{"compound": "Ta2Nb3C2N3", "space_group": "Amm2", "method": "PET-MAD-S 1.6 (machine-learned potential)", "remark": "without LO-TO splitting", "highest zone-center phonon [cm-1]": 604}
{"compound": "ordered Mg0.5Zn0.5S0.25Te0.75", "space_group": "Pm, no. 6", "method": "PET-OMAD-S (machine-learned potential)", "remark": "without LO-TO splitting", "highest zone-center phonon [cm-1]": 313}
{"compound": "CsICl2 (caesium dichloroiodide)", "space_group": "R-3m, no. 166", "method": "RPBE", "remark": "doubtful: it relaxed to a cell whose proportions differ from the given one's by over 8%; without LO-TO splitting", "highest zone-center phonon [cm-1]": 241}
{"compound": "anatase (titania)", "system": "+2% uniaxial strain along [001], other dimensions held", "observed": "unstrained TiO2 (anatase, I41/amd): highest zone-centre phonon 639 cm⁻¹ (powder, Raman)", "method": "LDA", "remark": "without LO-TO splitting", "highest zone-center phonon [cm-1]": 634}